Computed values

r²SCAN predicts that SnSi3O8 in Immm (-2.25% uniaxial strain along [100]) has an a of 5.518 Å, a b-axis length of 6.094 Å, a lattice constant c of 6.283 Å, a calculated density of 5.202 g/cm3, an average nearest-neighbor distance of 1.781 Å and a d<sub>min</sub>(Si–first shell) of 1.742 Å. When Ni2Si (orthorhombic Co2Si-type, Pnma) is measured, a = 7.061, b = 4.992, c = 3.741 Å (300 K, Pbnm setting, powder x-ray diffraction, on the paper's own axes). When unstrained Ni2Si (Pnma) is measured, the density is 7.4 g/cm³ (300 K). r²SCAN predicts that Ni2Si in Pnma (-1.5% biaxial strain in the (100) plane) has an a of 5.051 Å, a b-axis length of 3.639 Å, a lattice constant c of 6.900 Å, a calculated density of 7.618 g/cm3, an average nearest-neighbor distance of 2.274 Å and a d<sub>min</sub>(Si–first shell) of 2.252 Å.